compound & symmetry & functional & remark & mean atomic volume [A^3/atom] & observed \\
\hline
tetragonal Co$_3$V & #139 & MEAM (force field) & doubtful: it relaxed to a cell whose proportions differ from the given one's by over 8% & 11 & Co3V (P6/mmm): volume = 11.21 Å³/atom (diffraction) \\
tetragonal ordered AlP$_{0.4}$As$_{0.6}$ & #119 & DFT (r2SCAN) & - & 22 & - \\
rhombohedral NbHfCN & #160 & PET-OMat-S (machine-learned potential) & - & 12 & - \\
hexagonal MoVN$_2$ & #187 & DFT-PBEsol & - & 9 & - \\